DFT results

SrAu3Si2 in Cmcm, no. 63 by r2SCAN+rVV10 => net magnetic moment μ 0.0 μB/atom
Mg17AgAl11 in Cm, no. 8 by r2SCAN meta-GGA => G 27 GPa, Young's modulus (Y) 70 GPa
zinc-blende GaP in F-43m by HSE06+D3 => volume 20 Å³ per atom; vs experiment: volume 20.24 Å³/atom (diffraction)
ilmenite-type CuVO3 in R-3, no. 148 by HSE06 hybrid DFT => calculated energy gap 1.4 eV
BaAg2S2 in P-3m1, interstitial H by r2SCAN, against HSE06's band edges => donor ionization energy 0.48 eV, trap depth of the deepest defect level, relative to the nearest band edge 0.48 eV, acceptor level above the VBM 1.49 eV, E_f(H_i⁺, EF = E_VBM) 0.23 eV
Nb2CuSi2 in P4/mbm, no. 127, elements: metals by r2SCAN meta-GGA => ΔE for the lowest-energy site swap of two unlike atoms 0.07 eV
BaIn(110) slab in Pm-3m, no. 221 by r2SCAN meta-GGA => valence band maximum below the vacuum level 2.9 eV
Ga2Se5(20-1) slab in C2/m, no. 12 by r2SCAN+rVV10 => specific surface energy 0.1 J m-2
LiLa3Ge3 in C2/m, no. 12 by r2SCAN meta-GGA => G 39 GPa, Young's modulus (Y) 96 GPa
Ba3Cd2As4 in C2/m by r2SCAN meta-GGA => volume 30 Å³ per atom; vs experiment: volume 29.56 Å³/atom (296 K, diffraction)
YFe2Al in P6_3/mmc, no. 194 by r2SCAN meta-GGA => largest site-resolved magnetic moment 2.53 Bohr magnetons, net magnetization 0.00 T, absolute spin polarisation at the Fermi level 0.00 %, energy change from FM to the most stable non-FM ordering -25 meV per magnetic atom
HgCd2O3 in C2/m, no. 12, ion: Cu, by: interstitial, directions: 1 by r2SCAN (on a learned potential's structures, which DFT didn't relax again where its forces were small, with any size correction from that potential's own relaxations) => copper interstitial migration energy along the most favorable pathway 0.756 eV
V2WCr in Immm, no. 71 by r2SCAN meta-GGA => incompressibility 245 GPa
La28CoPd11 in Cm by r2SCAN meta-GGA (remark: the magnetic order is undecided) => largest site-resolved magnetic moment 0.11 Bohr magnetons, net magnetization 0.00 T, absolute spin polarisation at the Fermi level 3 %
ScTi7Nb8C16 in P-1 by r2SCAN meta-GGA => G 208 GPa, Young's modulus (Y) 500 GPa
Hf3SnO8 in P2, (001) surface, against: InP by HSE06, as a correction to r2SCAN => ionisation energy calculated with HSE06 8.34 eV, electron affinity χ calculated with HSE06 2.83 eV